Calculated properties

Within DFT-r2SCAN, WCo3B4 in #6 is found to have a crystal density of 9.89 g/cc, an E_coh per atom of 6.07 eV per atom and a D(EF) of 0.382 per eV per atom.
Within DFT-r2SCAN, Ba4Fe3TiO12 in #156 is found to have a calculated band gap of 0.54 eV.
Within mBJ, RbSn in #15 is found to have a calculated Eg^dir − Eg (mBJ) of 0.13 eV.
tetragonal LaOF in P4/nmm was studied in DFT-PBE, where its cell volume per atom equals 16.4 A^3/atom. In the lab, LaOF (P4/nmm) shows a volume of 16.32 Å³/atom (diffraction).
AgTcF7 in #1 was studied in r2SCAN+rVV10, where its formation enthalpy equals -1.98 eV per atom.
Th2O2Se in #164 was studied in DFT-r2SCAN, where its crystal density equals 9.64 g/cc, its E_coh per atom equals 7.17 eV per atom and its D(EF) equals 0.258 per eV per atom.
CsSc2Se6 in Immm was studied in DFT-r2SCAN, where its formation enthalpy equals -1.28 eV per atom.
Within r2SCAN+rVV10, Sr2CoNbO6 in #225 is found to have a calculated smallest direct gap of 1.59 eV.
CsHgAs in #194 was studied in HSEsol, where its cell volume per atom equals 34.0 A^3/atom.
LiMnP in #62 was studied in DFT-HSE06, where its net magnetization equals 0.00 μ_B/atom.
Ho2Au5 in P21/m was studied in DFT-PBE, where its formation enthalpy equals -0.78 eV per atom.
Within DFT-r2SCAN, TiW4C5 in #160 is found to have a compression modulus of 373 GPa.